Calculated properties

* ZrTaSi4 in F222, +3% uniaxial strain along [001]: PBEsol volume 15.5 Å³/atom
* indium antimonide InSb: RPBE (remark: without LO-TO splitting) highest zone-center phonon frequency 158 cm-1; vs lab value: highest zone-centre phonon 184.8 cm⁻¹
* InGaN2 in P-4m2, -3% biaxial strain in the (001) plane: PBEsol energy relative to the unstrained cell 15.96 meV/atom, mean in-plane stress, positive in tension -6.433 GPa
* potassium fluoride KF in Fm3̄m, no. 225, at 2.5 GPa: GW (G₀W₀@PBE) calculated smallest direct gap 10.19 eV; vs lab value: KF (rock-salt, Fm-3m) at ambient pressure: band gap 11.0 eV (approximate)